Simulation summary

## titanium monoselenide (space group Pnma), (0 0 1) facet, 9.3 Å thick layer
PBE results
electron work function: 3.81 eV

## Sn3Pt2 (space group P63/mmc), (0001) facet, 13.0 Å thick layer
PW91 results
electron work function: 3.85 eV

## marcasite iron ditelluride (space group Pnnm), (0 1 0) facet, 18.8 Å thick layer
r2SCAN results
remark: doubtful
electron work function: 4.89 eV

## Hg (space group P63/mmc), (11-20) surface, 16.2 Å film
r2SCAN+D3(BJ)-ATM results
electron work function: 4.64 eV
lab value: Hg (solid, R-3m): work function 4.49 eV (83 to 234 K, photoelectric threshold)

## strontium hexaboride (space group Pm-3m), (1 1 0) facet, 5.9 Å thick layer
SCAN results
electron work function: 4.91 eV
lab value: SrB6 (Pm-3m): work function 2.67 eV (Richardson constant 0.14 A/cm2K2)

## AsP (space group R3m), (11-20) surface, 21.8 Å film
PBEsol results
electron work function: 4.85 eV

## SnMn2Ti (space group Ama2), (1 0 0) facet, 6.6 Å thick layer
PW91 results
remark: doubtful
electron work function: 3.95 eV

## RuMoN2 (space group P63/mmc), (11-20) facet, 5.8 Å thick layer
PBE results
electron work function: 4.36 eV

## WNbSi4 (space group P21/m), (0 1 0) facet, 6.9 Å thick layer
PBE results
electron work function: 4.30 eV

## B2 FeRh (space group Pm-3m), (110) surface, 8.5 Å film
PBEsol results
electron work function: 4.90 eV

## Al2PdAg (space group Fm-3m), (1 1 0) facet, 11.1 Å thick layer
LDA results
electron work function: 4.83 eV

## ScGe2SbSe5 (space group P3m1), 2D sheet, 2 ML
LDA results
remark: doubtful
electron work function: 4.31 eV

## WVSi4 (space group C2/m), (1 1 0) facet, 11.7 Å thick layer
PBEsol results
electron work function: 5.00 eV

## inverse Heusler RuMn2Si, (1 1 0) facet, 6.1 Å thick layer
PBEsol results
remark: doubtful
electron work function: 4.77 eV

## ScLa3 (space group Imm2), (1 0 0) facet, 9.0 Å thick layer
r2SCAN results
electron work function: 2.83 eV

## GeC (space group R-3m), (11-20) surface, 6.5 Å film
HSEsol results
electron work function: 5.15 eV

## Pt2SeTe3 (space group Cm), (0 1 0) facet, 6.0 Å thick layer
PBE results
electron work function: 4.98 eV

## SnHgSe3 (space group P3m1), 2D sheet, 3 ML
LDA results
remark: doubtful
electron work function: 6.11 eV

## L12 AuAg3 (space group Pm-3m), (111) surface, 7.2 Å film
PBE+D4 results
electron work function: 4.75 eV

## TaVC2 (space group P4/mmm), (1 1 0) facet, 4.4 Å thick layer
PBEsol results
electron work function: 3.75 eV

## Ti3Te4 (space group C2/m), (0 0 1) facet, 6.2 Å thick layer
PBE results
electron work function: 4.74 eV

## ε-titanium monoxide, (10-10) facet, 15.6 Å thick layer
r2SCAN results
electron work function: 3.90 eV
lab value: TiO (phase not stated): work function 4.7 eV (photoemission spectroscopy)

## HfTi2N3 (space group C2/c), (010) surface, 13.8 Å film
PBE results
electron work function: 2.98 eV

## In2SbI, selenium at the iodine position (SeI) in a sheet, Se doping level: 25%
r2SCAN results
remark: doubtful
electron work function: 4.74 eV

## Ni2GeSi (space group P21/m), (0 1 0) facet, 5.1 Å thick layer
PBEsol results
electron work function: 4.66 eV

## rock-salt titanium mononitride (space group Fm-3m), (1 1 0) facet, 7.4 Å thick layer
PBEsol results
electron work function: 3.13 eV
lab value: TiN (Fm-3m): work function 3.74 eV

## ZrSeS2, tantalum at the zirconium position (TaZr) (next to 4 S and 4 Se) in a sheet, 1/8 substitution
LAK results
remark: doubtful
electron work function: 4.90 eV

## bcc iron (space group Im-3m), (1 1 0) facet, 10.0 Å thick layer
PBE results
electron work function: 4.85 eV
lab value: work function 5.05 eV (bcc, single crystal, (110) face)

## titanium, (11-20) surface slab, ~7 Å thick, outermost Ti replaced by Al
PBEsol results
electron work function: 4.26 eV

## GeSb2Se2Te2 (space group R3m), 2D sheet, 2 ML
LDA results
remark: doubtful
electron work function: 5.02 eV

## NbTa2Ge6 (space group C222), (0 0 1) facet, 20.5 Å thick layer
PBE results
electron work function: 4.37 eV

## PdSe2 (space group Pa-3), (100) surface, 12.4 Å film
PBEsol results
electron work function: 4.91 eV
lab value: PdSe2 (puckered pentagonal layered, Pbca): work function 4.88 eV (film, 20 layers, Kelvin probe force microscopy)